Simulation summary

Task: estimate the an estimate of Ce³⁺'s light (r2SCAN+U ΔSCF and a learned potential's force constants, scaled to measurement) result for CaY2ZnAl2Hf2O12 [I-42d, #122].
Answer: estimated photon energy of 5d → 4f emission from trivalent cerium 2.85 eV

Q: What does an estimate of Ce³⁺'s light (PBEsol ΔSCF and a learned potential's force constants, scaled to measurement) give for Ba4SrH4(CN2)3 [P4/mbm, #127]?
A: The estimated photon energy of 5d → 4f emission from trivalent cerium is 1.41 eV.

Task: estimate the an estimate of Ce³⁺'s light (PBEsol ΔSCF and a learned potential's force constants, scaled to measurement) result for potassium gadolinium oxide (KGdO2) [R-3m, #166].
Answer: estimated photon energy of 5d → 4f emission from trivalent cerium 2.28 eV

Q: What does an estimate of Ce³⁺'s light (r2SCAN+U ΔSCF and a learned potential's force constants, scaled to measurement) give for Ca10(CO3)(PO4)6 [P1]?
A: The estimated photon energy of 5d → 4f emission from trivalent cerium is 3.28 eV.

Q: What does an estimate of Ce³⁺'s light (PBEsol ΔSCF and a learned potential's force constants, scaled to measurement) give for Ca2Al2SiO7 [P21]?
A: The estimated photon energy of 5d → 4f emission from trivalent cerium is 3.09 eV.

Q: What does an estimate of Ce³⁺'s light (r2SCAN+U ΔSCF and a learned potential's force constants, scaled to measurement) give for strontium calcium tungsten oxide (SrCaW2O8) [P-1, #2]?
A: The estimated photon energy of 5d → 4f emission from trivalent cerium is 3.02 eV.

Task: estimate the an estimate of Ce³⁺'s light (PBEsol ΔSCF and a learned potential's force constants, scaled to measurement) result for BaMgBeAl2N4 [I4/m, #87].
Answer: estimated photon energy of 5d → 4f emission from trivalent cerium 1.92 eV

Q: What does an estimate of Ce³⁺'s light (r2SCAN+U ΔSCF and a learned potential's force constants, scaled to measurement) give for Cs4Na2Gd2H3F9 [Pm-3m, #221]?
A: The estimated photon energy of 5d → 4f emission from trivalent cerium is 1.96 eV.

Q: What does an estimate of Ce³⁺'s light (PBEsol ΔSCF and a learned potential's force constants, scaled to measurement) give for rubidium gadolinium lutetium oxide (Rb2GdLuO4) [P2/m, #10]?
A: The estimated photon energy of 5d → 4f emission from trivalent cerium is 2.04 eV.

Task: estimate the an estimate of Ce³⁺'s light (r2SCAN+U ΔSCF and a learned potential's force constants, scaled to measurement) result for CaY2MgAl2Hf2O12 [I-42d, #122].
Answer: estimated photon energy of 5d → 4f emission from trivalent cerium 2.93 eV

Q: What does an estimate of Ce³⁺'s light (r2SCAN+U ΔSCF and a learned potential's force constants, scaled to measurement) give for LaMg2PN4 [P3_121, #152]?
A: The estimated photon energy of 5d → 4f emission from trivalent cerium is 2.26 eV.

Task: estimate the an estimate of Ce³⁺'s light (r2SCAN+U ΔSCF and a learned potential's force constants, scaled to measurement) result for Gd3Si6N11 [P4bm].
Answer: estimated photon energy of 5d → 4f emission from trivalent cerium 2.12 eV